Mo2Ru3Ni in P-6m2, hexagonal by HSEsol → calculated energy gap 0.00 eV
Cs2Bi2O5 in P1, triclinic, [100] axis strained uniaxially by -2.25% by GW (G0W0@PBEsol) → calculated energy gap 2.76 eV
BaLaAuO4 in I4mm, tetragonal, at the lattice parameters of BaLaCuO4 by r²SCAN → calculated energy gap 0.00 eV
Ba2CoZnN in P4/mmm, tetragonal by HISS+SOC → calculated energy gap 0.00 eV
Pt3TeSSe4 in P3m1, +2% biaxial strain in the (0001) plane by HSE06+D3(BJ) → calculated energy gap 0.00 eV
NiSnIn in Imma by AM05 → calculated energy gap 0.00 eV
Sr2AsCl in R-3m, rhombohedral, +2% equibiaxial strain in (0001) by WC → calculated energy gap 1.26 eV
β-gallium(III) nitride, sheared by +2.4% between the [110] and [001] axes by r²SCAN → calculated energy gap 2.03 eV [experiment: unstrained GaN (zincblende, F-43m): band gap 3.3 eV (0 K, direct)]
AgCu in Pmma, orthorhombic by HSE → calculated energy gap 0.00 eV
CsYHgSe3 in Cmcm, orthorhombic by r²SCAN → calculated energy gap 1.86 eV [experiment: band gap 2.54 eV (orthorhombic, single crystal, (001) face, measured on (001) crystal face)]
Sr2AuGe in Amm2, orthorhombic, at the lattice parameters of Sr2IrGe by HSE → calculated energy gap 0.00 eV
ordered Nb0.5Ta0.5C in P4mm, tetragonal by BEEF-vdW → calculated energy gap 0.00 eV
silver aluminum diselenide in R-3m, rhombohedral by rMS-RPBEl → calculated energy gap 0.42 eV [experiment: AgAlSe2 (I-42d): band gap 2.7 eV (powder, diffuse reflectance)]
Ba8Ge2AsP in I4/mmm, tetragonal by GGA-PBEsol → calculated energy gap 0.00 eV
Ti2HfNbC4 in P4mm, tetragonal, at the lattice parameters of Ti2TaNbC4 by HISS → calculated energy gap 0.00 eV
ZrCoZn in Cmcm, orthorhombic, [001] axis strained uniaxially by +0.8% by HSE → calculated energy gap 0.00 eV